{"compound": "Ni₂Mn₃O₈", "space_group": "No. 12", "system": "copper on the nickel site (Cu_Ni), 1 out of 8", "method": "r²SCAN", "a [angstrom]": 9.326, "unit-cell parameter b [angstrom]": 5.655, "unit-cell edge length c [angstrom]": 4.858, "average distance from the dopant site to its 5 nearest neighbors [angstrom]": 2.006, "atomic volume change ΔΩ/Ω0 [%]": 0.319}
{"compound": "Ag3TaSe2Te2", "space_group": "Cmm2", "method": "r²SCAN", "a [angstrom]": 8.692, "unit-cell parameter b [angstrom]": 9.234, "unit-cell edge length c [angstrom]": 6.325}
{"compound": "Y₂Rh₂Zn", "space_group": "No. 71", "system": "aluminum on the zinc site (Al_Zn), dopant: Al, 16.7%", "method": "r²SCAN", "a [angstrom]": 4.098, "unit-cell parameter b [angstrom]": 5.863, "unit-cell edge length c [angstrom]": 8.260, "average distance from the dopant site to its 4 nearest neighbors [angstrom]": 2.512, "atomic volume change ΔΩ/Ω0 [%]": 0.293}
{"compound": "TiIrCoAl", "space_group": "P4mm", "system": "Ni substituting for Ir, 1 in 8", "method": "r²SCAN", "a [angstrom]": 3.004, "unit-cell edge length c [angstrom]": 5.811, "average distance from the dopant site to its 14 nearest neighbors [angstrom]": 2.749, "atomic volume change ΔΩ/Ω0 [%]": -0.692}
{"compound": "In₄AlAsSb₄", "space_group": "No. 44", "system": "tin on the antimony site (Sn_Sb) (site 2 of 4), 1 out of 12", "method": "r²SCAN", "a [angstrom]": 4.481, "unit-cell parameter b [angstrom]": 4.520, "unit-cell edge length c [angstrom]": 32.20, "average distance from the dopant site to its 4 nearest neighbors [angstrom]": 2.780, "atomic volume change ΔΩ/Ω0 [%]": 0.024}
{"compound": "NaCl-type BaO", "system": "cerium on the barium site (Ce_Ba), dopant: Ce, 25%", "method": "GGA-PBEsol", "a [angstrom]": 5.412, "average distance from the dopant site to its 6 nearest neighbors [angstrom]": 2.709, "atomic volume change ΔΩ/Ω0 [%]": -4.163}
{"compound": "Mg2Pd4Sn3", "space_group": "C2/m", "method": "r²SCAN", "a [angstrom]": 7.886, "unit-cell parameter b [angstrom]": 4.569, "unit-cell edge length c [angstrom]": 9.573, "calculated density [g/cm³]": 8.327, "mean distance to the closest neighbouring atom [angstrom]": 2.731, "β (conventional cell) [°]": 106.3}
{"compound": "Ge₃SSeTe", "space_group": "No. 8", "method": "GGA-PBEsol", "a [angstrom]": 7.047, "unit-cell parameter b [angstrom]": 3.957, "unit-cell edge length c [angstrom]": 9.615}
{"compound": "RbAu2PSe4", "space_group": "I222", "system": "As substituting for P, 1 in 4", "method": "r²SCAN", "a [angstrom]": 6.457, "unit-cell parameter b [angstrom]": 8.338, "unit-cell edge length c [angstrom]": 8.898, "average distance from the dopant site to its 4 nearest neighbors [angstrom]": 2.365, "atomic volume change ΔΩ/Ω0 [%]": 0.854}
{"compound": "NbMoSSe₃", "space_group": "No. 25", "method": "r2SCAN+D3(BJ)", "a [angstrom]": 3.358, "unit-cell parameter b [angstrom]": 12.68, "unit-cell edge length c [angstrom]": 5.807}
{"compound": "La₂AuZnSi₂", "space_group": "No. 187", "system": "yttrium on the lanthanum site (Y_La), 1 out of 8", "method": "r²SCAN", "a [angstrom]": 4.265, "unit-cell edge length c [angstrom]": 8.695, "average distance from the dopant site to its 12 nearest neighbors [angstrom]": 3.251, "atomic volume change ΔΩ/Ω0 [%]": -1.505}
{"compound": "Pd₂ZnIn", "space_group": "No. 225", "method": "r²SCAN", "a [angstrom]": 6.317}
{"compound": "CaWO4", "space_group": "I41/amd", "system": "Ta substituting for W, 1 in 6", "method": "HSE", "a [angstrom]": 7.403, "unit-cell edge length c [angstrom]": 6.712, "average distance from the dopant site to its 4 nearest neighbors [angstrom]": 1.842, "atomic volume change ΔΩ/Ω0 [%]": 0.877}
{"compound": "WZ InP", "system": "antimony on the phosphorus site (Sb_P), dopant: Sb, 25%", "method": "r²SCAN", "a [angstrom]": 4.277, "unit-cell edge length c [angstrom]": 7.060, "average distance from the dopant site to its 4 nearest neighbors [angstrom]": 2.758, "atomic volume change ΔΩ/Ω0 [%]": 8.531}
{"compound": "Nb3MoRu2", "space_group": "P4/mmm", "method": "r²SCAN", "a [angstrom]": 3.188, "unit-cell edge length c [angstrom]": 9.505}
{"compound": "Sc₄SSe₅", "space_group": "No. 12", "method": "r²SCAN", "a [angstrom]": 16.61, "unit-cell parameter b [angstrom]": 3.819, "unit-cell edge length c [angstrom]": 7.735}
{"compound": "SrAuIn₂Ge", "space_group": "No. 107", "system": "sodium on the strontium site (Na_Sr), 1 out of 5", "method": "GGA-PBEsol", "a [angstrom]": 4.499, "unit-cell edge length c [angstrom]": 11.84, "average distance from the dopant site to its 16 nearest neighbors [angstrom]": 3.561, "atomic volume change ΔΩ/Ω0 [%]": -0.477}
{"compound": "InGa5AlSb7", "space_group": "Cm", "method": "GGA-PBEsol", "a [angstrom]": 7.568, "unit-cell parameter b [angstrom]": 4.370, "unit-cell edge length c [angstrom]": 25.09}
{"compound": "TaSiP", "space_group": "No. 129", "method": "r²SCAN", "a [angstrom]": 3.425, "unit-cell edge length c [angstrom]": 7.714, "calculated density [g/cm³]": 8.808, "mean distance to the closest neighbouring atom [angstrom]": 2.551, "shortest interatomic contact [angstrom]": 2.422}
{"compound": "Nb₂W₃Si₃C₈", "space_group": "No. 156", "system": "indium on the niobium site (In_Nb) (site 1 of 2), dopant: In, 25%", "method": "r²SCAN", "a [angstrom]": 3.183, "unit-cell edge length c [angstrom]": 22.50, "average distance from the dopant site to its 4 nearest neighbors [angstrom]": 2.188, "atomic volume change ΔΩ/Ω0 [%]": 0.832}
{"compound": "TiSn₂PtSe₈", "space_group": "No. 1", "method": "rVV10", "a [angstrom]": 3.835, "unit-cell parameter b [angstrom]": 6.737, "unit-cell edge length c [angstrom]": 12.09}
{"compound": "Hf₄NbC₄", "space_group": "No. 87", "method": "r²SCAN", "a [angstrom]": 7.263, "unit-cell edge length c [angstrom]": 4.624}
{"compound": "Ti₂OF₅", "space_group": "No. 44", "method": "GGA-PBEsol", "a [angstrom]": 5.493, "unit-cell parameter b [angstrom]": 7.581, "unit-cell edge length c [angstrom]": 5.493}
{"compound": "Tl₂AlF₅", "space_group": "No. 107", "method": "rev-vdW-DF2", "a [angstrom]": 6.217, "calculated density [g/cm³]": 5.636, "mean distance to the closest neighbouring atom [angstrom]": 2.019, "mean Tl–neighbor distance (4 nearest neighbors) [angstrom]": 2.757}
{"compound": "ScWF6", "space_group": "Fm-3m", "system": "Ta substituting for W, 1 in 4", "method": "r²SCAN", "remark": "doubtful: a missing or small moment may come from starting with too little spin, or none", "a [angstrom]": 8.131, "average distance from the dopant site to its 6 nearest neighbors [angstrom]": 1.993, "atomic volume change ΔΩ/Ω0 [%]": 0.430}
{"compound": "LaPdZnGa₂", "space_group": "No. 119", "method": "r²SCAN", "a [angstrom]": 4.375, "unit-cell edge length c [angstrom]": 10.24, "calculated density [g/cm³]": 7.623, "mean distance to the closest neighbouring atom [angstrom]": 2.695, "shortest interatomic contact [angstrom]": 2.522}
{"compound": "MgZn₆O₇", "space_group": "No. 8", "method": "HSE", "a [angstrom]": 14.06, "unit-cell parameter b [angstrom]": 3.234, "unit-cell edge length c [angstrom]": 7.909}
{"compound": "Hf₃Zr₅N₈", "space_group": "No. 166", "system": "fluorine on the nitrogen site (F_N) (next to 3 Hf and 3 Zr), 1 out of 16", "method": "r²SCAN", "a [angstrom]": 6.474, "unit-cell edge length c [angstrom]": 15.88, "average distance from the dopant site to its 6 nearest neighbors [angstrom]": 2.445, "atomic volume change ΔΩ/Ω0 [%]": 1.024}
{"compound": "LiAs", "space_group": "No. 14", "method": "GGA-PBEsol", "a [angstrom]": 5.752, "unit-cell parameter b [angstrom]": 5.245, "unit-cell edge length c [angstrom]": 10.58, "measured": "a = 5.79, b = 5.24, c = 10.7 Å (on the paper's own axes)"}
{"compound": "ScAlGe", "space_group": "P4/nmm", "system": "Ta substituting for Sc, 1 in 8", "method": "r²SCAN", "a [angstrom]": 3.844, "unit-cell edge length c [angstrom]": 7.187, "average distance from the dopant site to its 9 nearest neighbors [angstrom]": 2.834, "atomic volume change ΔΩ/Ω0 [%]": -1.280}
{"compound": "tetragonal HfO₂", "system": "tungsten on the hafnium site (W_Hf), dopant: W, 6.25%", "method": "HSE", "a [angstrom]": 3.571, "unit-cell edge length c [angstrom]": 5.157, "average distance from the dopant site to its 4 nearest neighbors [angstrom]": 2.024, "atomic volume change ΔΩ/Ω0 [%]": -0.823}
{"compound": "Ba₄Mg₅Y", "system": "film, in (110) orientation,, roughly 12 angstroms thick, using the ordered phase's crystallographic axes", "method": "GGA-PBEsol", "a [angstrom]": 5.780, "unit-cell parameter b [angstrom]": 21.59, "mean distance to the closest neighbouring atom [angstrom]": 3.428, "out-of-plane distance between the outermost atoms [angstrom]": 9.437}